Calculated properties

ferruccite (sodium tetrafluoroborate) in Cmcm by PBE0 → formation energy from the elements -3.1 eV atom⁻¹; vs expt.: formation enthalpy -1845 kJ/mol (298 K, Kubaschewski's thermochemical tables)
tetragonal BeLiN in I-4m2 by r2SCAN → formation energy from the elements -0.5 eV atom⁻¹
trigonal ScLi2PS in P-3m1 by r2SCAN → formation energy from the elements -1.5 eV atom⁻¹
orthorhombic LaGeTe in Pnma by PBE → formation energy from the elements -1.0 eV atom⁻¹
triclinic AsS2BrF6 in P1 by r²SCAN+D4 → formation energy from the elements -1.6 eV atom⁻¹
orthorhombic BiNa3O4 in Cmmm by r2SCAN → formation energy from the elements -1.5 eV atom⁻¹; vs expt.: BiNa3O4 (P2/c): formation enthalpy -288 kcal/mol (298 K)
monoclinic MoCu3Ba4O12 in C2/m by r2SCAN → formation energy from the elements -2.0 eV atom⁻¹
trigonal yttrium(III) telluride (Y2Te3) in P-3m1 by r²SCAN+rVV10 → formation energy from the elements -1.6 eV atom⁻¹
monoclinic Lu5TlSe8 in C2/m by r²SCAN+rVV10 → formation energy from the elements -1.9 eV atom⁻¹
monoclinic WK2O3S in C2/m by HSE06 → formation energy from the elements -1.9 eV atom⁻¹
mullite-type Al4Bi2O9 by r2SCAN → formation energy from the elements -2.7 eV atom⁻¹
cubic calcium indate (CaIn2O4) in Fd-3m by r²SCAN+rVV10 → formation energy from the elements -2.3 eV atom⁻¹
orthorhombic Co2Ag3F7 in Imm2 by r²SCAN+U → formation energy from the elements -1.7 eV atom⁻¹
tetragonal FeMnS2 in P-4m2 by r2SCAN → formation energy from the elements -0.8 eV atom⁻¹
tetragonal strontium fluoroberyllate (SrBeF4) in I41/amd by r²SCAN0 → formation energy from the elements -4.0 eV atom⁻¹
hexagonal AlAuY in P-62m by r2SCAN → formation energy from the elements -0.9 eV atom⁻¹
triclinic Mn5KO10 in P-1 by r²SCAN+U → formation energy from the elements -1.9 eV atom⁻¹
tetragonal Be3ZnSe4 in I-42m by r²SCAN+rVV10 → formation energy from the elements -0.9 eV atom⁻¹
monoclinic La2O3Te in Cc by r²SCAN+rVV10 → formation energy from the elements -3.1 eV atom⁻¹
CaMg3Zn2P4 in P-3m1 by r2SCAN → formation energy from the elements -0.8 eV atom⁻¹
UNiOs in Imma by r2SCAN → formation energy from the elements -0.3 eV atom⁻¹
rhombohedral InZnLi3Si2 in R3m by r²SCAN+rVV10 → formation energy from the elements -0.2 eV atom⁻¹
rhombohedral ZrLiPS in R3m by r2SCAN → formation energy from the elements -1.4 eV atom⁻¹
rhombohedral Bi2LiKTe4 in R-3m by HSE06 → formation energy from the elements -0.6 eV atom⁻¹